Calculated properties

| Crystal | Space group | Method | Result | measured |
|---|---|---|---|---|
| UB2N4 | C222 | r2SCAN | net spin moment 0.0 μ_B/atom | - |
| Mg2FeTiO6 | R3 | PBE | calculated electronic band gap 0.2 eV | - |
| YNi2Si2 | I4/mmm | derived from the RPA on formation and cohesion (on PBEsol's orbitals) | −ΔHf per unit mass (RPA) 1.506 kJ/g | - |
| RbAlS2 | C2/c | HSEsol | E_f -1.4 eV atom⁻¹ | - |
| SrGaCl | P-3m1 | r²SCAN+rVV10 | E_f -1.7 eV atom⁻¹ | - |
| VTcOsP | I-4 | r2SCAN | net spin moment 0.0 μ_B/atom | - |
| Sr3TaCuAs4 | C2 | PBE | V/N 28 Å3/atom | - |
| KMoF3 | I4/mcm | r2SCAN | E_f -2.2 eV atom⁻¹ | - |
| Mn2CrF6 | P4_2/mnm | r²SCAN+U | maximal altermagnetic spin-splitting energy 0.19 eV; average altermagnetic (AM) splitting of opposite-spin bands 0.075 eV; altermagnetic (AM) stabilisation energy ΔE = min(E_non-AM) − min(EAM) 4.1 meV per magnetic atom | - |
| Rb2La2Ti3O10 | I4/mmm | r2SCAN | calculated electronic band gap 2.5 eV | - |
| spinel mercury chromite | - | r²SCAN+U+rVV10 | net spin moment 0.9 μ_B/atom | - |
| Mn2Al2O7 | C2/m | r²SCAN+U | elastic shear modulus 81 GPa; Young's modulus (Y) 200 GPa | - |
| Sr2Br3 | R3 | HSEsol | calculated minimum vertical gap between the valence and conduction bands 1.50 eV; density ρ 3.73 g cm⁻³; E_hull (compound itself excluded from the hull) 82 meV/atom | - |
| Nb2Co2GaSb | I-42d | r²SCAN+rVV10 | elastic shear modulus 97 GPa; Young's modulus (Y) 246 GPa | - |
| BaHgO2 | P-31m | G₀W₀@r²SCAN (with r²SCAN's spin-orbit coupling added) | calculated smallest direct gap from G0W0 with spin-orbit coupling 3.75 eV; calculated direct QP gap minus fundamental QP gap (G_0W_0, SOC included) 0.00 eV | - |
| Hg2GeSe4 | I-4 | r²SCAN+rVV10 | V/N 26 Å3/atom | volume 25.87 Å³/atom (150 K, diffraction) |